Simulation summary

formula  symmetry  system  experiment  method  computed min. direct gap [eV]
In2AlSb3  I-4m2  -  -  HSE06@PBE  0.906
Cd2P2Sr  No. 164  (0001) facet, 22.0 Å slab  Cd2P2Sr (P-3m1): band gap 1.29 eV (a direct gap, at 298 K, by photoluminescence, on a powder)  HSE06@PBE  1.377
GeO4Si  No. 113  (100) facet, 8.7 Å slab  -  HSE06@PBE  4.743
ClCs6IO2  No. 187  -  -  SCAN  2.004
S3SeW2  No. 6  isolated sheet, layer count 2  -  LDA (VWN)  1.345
AlSb  -  (110) facet, 8.8 Å slab  bulk AlSb (F-43m): smallest direct gap 2.22 eV  MS2  1.555
alpha-OSn  No. 129  -  smallest direct gap 2.27 eV  optB88-vdW  1.960
Hf2S6Ti  No. 12  -  -  DFT-HSE06  1.397